First-principles data

Calculations on Mo₄GaSe₄S₄ [Cm] (ε_[001] = -1.5%, uniaxial) with PBEsol (remark: doubtful) yield a density of states within about 0.4 eV of the Fermi level of 0.322 states/eV per atom and a spin polarisation near the Fermi level of -15.69 %.

Calculations on La₄Mn₃FeSi₄ [Pmm2] with PBEsol yield a density of states within about 0.4 eV of the Fermi level of 0.870 states/eV per atom, a spin polarisation near the Fermi level of -36.32 % and a largest spin moment on one atom of 1.891 μB.

With PBEsol, we obtain for Co₂Si [I4/mmm] a density of states within about 0.4 eV of the Fermi level of 0.978 states/eV per atom, a spin polarisation near the Fermi level of -39.94 % and a largest spin moment on one atom of 0.750 μB.

With MS2, we obtain for Cu₂NiO₃ [P4₂/mmc] (+2.4% [110] uniaxial strain, lateral dimensions fixed) a density of states within about 0.4 eV of the Fermi level of 0.625 states/eV per atom.

With GFN1-xTB (tight binding), we obtain for Ti₃SiSe₈ [C2/m] (ε_biax = -2.4% in the (100) plane, all other strains zero) a density of states within about 0.4 eV of the Fermi level of 1.115 states/eV per atom, an energy relative to the unstrained cell of 13.10 meV/atom and a mean in-plane stress, positive in tension of -5.026 GPa.

Calculations on MnFeAu₂ [Pmmm] (cell parameters taken from MnFePt₂) with r2SCAN yield a density of states within about 0.4 eV of the Fermi level of 0.607 states/eV per atom and a largest spin moment on one atom of 3.914 μB.

Calculations on YNiPdAl₃ [P6₃/mmc] with PBEsol yield a density of states within about 0.4 eV of the Fermi level of 0.462 states/eV per atom.

Calculations on TiAlNb₅Ru₇ [Amm2] with r2SCAN yield a density of states within about 0.4 eV of the Fermi level of 0.654 states/eV per atom.

Calculations on B2 MnZn [Pm-3m] with PBE yield a density of states within about 0.4 eV of the Fermi level of 0.607 states/eV per atom and a largest spin moment on one atom of 3.318 μB. Experimentally, Mn0.50Zn0.50 (alloy, β1, CsCl type, Pm-3m) has an ordered moment of 3.4 μB (for Mn, canted, total Mn moment, neutron diffraction).

Calculations on pyrite-type NiS₂ [Pa-3] (-1% (001) biaxial strain) with LDA yield a density of states within about 0.4 eV of the Fermi level of 0.679 states/eV per atom, an energy relative to the unstrained cell of 1.655 meV/atom and a mean in-plane stress, positive in tension of -2.002 GPa.

Calculations on Hf₃NbS₈ [P2/m] with PBE yield a density of states within about 0.4 eV of the Fermi level of 0.249 states/eV per atom.

Calculations on Hf3Ti2Se6Te4 [P3m1] with SCAN yield a density of states within about 0.4 eV of the Fermi level of 0.240 states/eV per atom.

With LDA, we obtain for cubic Mn₃Ga [Fm-3m] (AFM stacking of FM (110) layers) a density of states within about 0.4 eV of the Fermi level of 1.375 states/eV per atom and a largest spin moment on one atom of 1.476 μB. Experiment gives Mn3Ga (I4/mmm) an ordered moment of 2 μB (powder, for Mn, neutron diffraction).

With rev-vdW-DF2, we obtain for Ge3BiGaTe6 [R3m] (+2.4% biaxial strain in the (0001) plane) (remark: doubtful: the average over energy may be far from the value at the Fermi level itself, and can even change the other way) a density of states within about 0.4 eV of the Fermi level of 0.386 states/eV per atom.

Calculations on hollandite KIr₄O₈ [I4/m] (ε_[001] = +2%, uniaxial) with vdW-DF2 (remark: doubtful: the average over energy may be far from the value at the Fermi level itself, and can even change the other way) yield a density of states within about 0.4 eV of the Fermi level of 0.550 states/eV per atom.

Calculations on PbRu₃O₈ [Cmmm] (-1% (001) biaxial strain) with r2SCAN yield a density of states within about 0.4 eV of the Fermi level of 0.571 states/eV per atom.

Calculations on CoNi3Si8 [Cmmm] with RPBE yield a density of states within about 0.4 eV of the Fermi level of 0.225 states/eV per atom.

With PBEsol, we obtain for CdMnPI [Cm] (-1% (001) biaxial strain) (remark: doubtful) a density of states within about 0.4 eV of the Fermi level of 0.398 states/eV per atom.

With AM05, we obtain for B₂NAs [Pm] (applied [001]–[010] shear of +1.5%) a density of states within about 0.4 eV of the Fermi level of 0.123 states/eV per atom.

With PBEsol, we obtain for ZrTaTi₂Si₄ [Pmmm] a density of states within about 0.4 eV of the Fermi level of 0.552 states/eV per atom.

Calculations on FeCl₂ [C2/m] with r²SCAN+rVV10 (remark: not the ground state; doubtful) yield a density of states within about 0.4 eV of the Fermi level of 0.744 states/eV per atom.

With PBEsol, we obtain for alpha-Ta₅Si₃ (ε_biax = +2.4% in the (001) plane, all other strains zero) a density of states within about 0.4 eV of the Fermi level of 0.383 states/eV per atom, an energy relative to the unstrained cell of 28.94 meV/atom and a mean in-plane stress, positive in tension of 11.74 GPa.

With SCAN, we obtain for Sn7Si5 [P3m1] a density of states within about 0.4 eV of the Fermi level of 0.167 states/eV per atom.

Calculations on La3FeAl2O9 [P4/mmm] with PBE yield a density of states within about 0.4 eV of the Fermi level of 0.193 states/eV per atom, a spin polarisation near the Fermi level of -56.85 % and a largest spin moment on one atom of 1.984 μB.